{"compound": "wurtzite indium monoantimonide", "method": "PBEsol+D3(BJ)", "calculated band gap [eV]": 0.0, "observed": "InSb (F-43m): band gap 0.16 eV"}
{"compound": "MgCdHgTe3", "space_group": "Cm, monoclinic", "method": "r2SCAN", "calculated band gap [eV]": 1.1}
{"compound": "Pd2Mg3", "space_group": "P-3m1, trigonal", "method": "HISS", "calculated band gap [eV]": 0.0}
{"compound": "VCr3SeS5", "space_group": "P1, triclinic", "method": "HSE06", "remark": "not the ground state", "calculated band gap [eV]": 1.1}
{"compound": "TiW2O8", "space_group": "P-3m1, trigonal", "method": "HSE06+D3", "calculated band gap [eV]": 4.0}
{"compound": "KNa2YCl6", "space_group": "R3", "method": "SOGGA11-X", "calculated band gap [eV]": 8.5}
{"compound": "Mg2ZnO3", "space_group": "I4/mmm, tetragonal", "system": "+1.6% [001] uniaxial strain, lateral dimensions fixed", "method": "AM05", "calculated band gap [eV]": 2.3}
{"compound": "Mn3Pt", "space_group": "Pm-3m, cubic", "method": "HSE06", "calculated band gap [eV]": 0.0, "observed": "Mn3Pt (cubic L1_2, Pm-3m): band gap 0 eV (metallic, no gap)"}
{"compound": "InAl3PSb3", "space_group": "R3m", "method": "HSE12s", "calculated band gap [eV]": 1.0}
{"compound": "ZrAuAg2", "space_group": "Pmm2, orthorhombic", "method": "HSEsol+SOC", "calculated band gap [eV]": 0.0}
{"compound": "HfZr2TiO8", "space_group": "I-42m, tetragonal", "method": "PBEsol", "calculated band gap [eV]": 3.5}
{"compound": "GaAl2N2P", "space_group": "Cm, monoclinic", "system": "(100) biaxial strain, ε∥ = +2.4%, ε⊥ = 0", "method": "B3LYP", "calculated band gap [eV]": 1.9}